Crystal & Symmetry & System & Functional & Remark & Result & observed \\
\hline
ordered Ca2Ge0.5Si0.5 & Pmc21 & - & r²SCAN & - & atomic volume 27.7 Å³ per atom & - \\
RuRh7As4 & P-43m & (111) surface, slab: large & the study of adsorption in BEEF-vdW (on RPBE's structures) & - & BEEF-vdW ensemble uncertainty in the H adsorption energy 0.08 eV; BEEF-vdW ensemble uncertainty in the S adsorption energy 0.16 eV; σ_BEEF-vdW(ΔE_ads(H) − ΔE_ads(S)) 0.12 eV & - \\
In4Mg3 & Cmmm & - & r2SCAN+rVV10 & - & computed bandgap 0.00 eV & - \\
Be15Au22Ir10 & P2/m & compare: mixture & PBEsol against the same mixture relaxed again & - & formation energy with respect to competing phases (PBEsol) 12 meV per atom & - \\
In2Se3 & Cm & - & r2SCAN+rVV10 & - & formation energy -0.67 eV per atom & In2Se3 (R3m): formation enthalpy -275.8 kJ/mol, or -0.5717 eV/atom (recommended value from an assessment of experiments) \\
SrLaScSiO6 & R3 & (11-20) surface & r²SCAN & - & surface energy σ 1.35 J/m2 & - \\
cubic VSrO3 & Pm-3m & - & r²SCAN & - & weighted surface energy γ̄ (Wulff shape) 1.02 J/m2; percentage of total facet area from the dominant form in the equilibrium morphology 100 %; ECS flatness 1; elongation of the equilibrium crystal habit 1; sphericity of the Wulff shape 0.95; 5 nm particle formation energy -2.946 eV per atom & - \\
Ta5CN4 & P63/mmc & - & r²SCAN & - & rigidity modulus 237 GPa; elastic modulus (E) 580 GPa & - \\
Bi2B3Br3 & P1 & (113) surface & r2SCAN+rVV10 & - & surface energy σ 0.20 J/m2 & - \\
MnKSe2 & I-42d & - & r²SCAN & the magnetic order is undecided & largest atomic magnetic moment 3.83 μB; μ_0M_s 0.42 T; absolute DOS spin polarization at EF 100 %; energy of the lowest non-ferromagnetic order relative to the ferromagnetic state 1.8 meV per magnetic atom & - \\
Mg2GeSeBr2Cl2 & P3m1 & - & r²SCAN & - & magnetic moment per atom 0.00 μ_B/atom & - \\
Ti6NaB10Sb2 & P-3m1 & - & r2SCAN+rVV10 & - & formation energy -0.92 eV per atom & - \\
ReTl7P8O16F16 & C2/m & - & r2SCAN+rVV10 & the magnetic order is undecided & largest atomic magnetic moment 4.24 μB; μ_0M_s 0.09 T; energy of the lowest non-ferromagnetic order relative to the ferromagnetic state 0.0 meV per magnetic atom & - \\
WTl2O4 & P212121 & - & r2SCAN+rVV10 & - & formation energy -1.75 eV per atom & WTl2O4 (phase not stated): formation enthalpy -1159 kJ/mol, or -1.716 eV/atom (298 K) \\
In2(CN2)3 & Im-3 & - & HSE06 & - & computed minimum vertical gap between the valence and conduction bands 3.82 eV; computed Eg (with SOC) 3.81 eV & - \\
VRu6Ir2 & Cmcm & (023) surface & r²SCAN & - & surface energy σ 3.06 J/m2 & - \\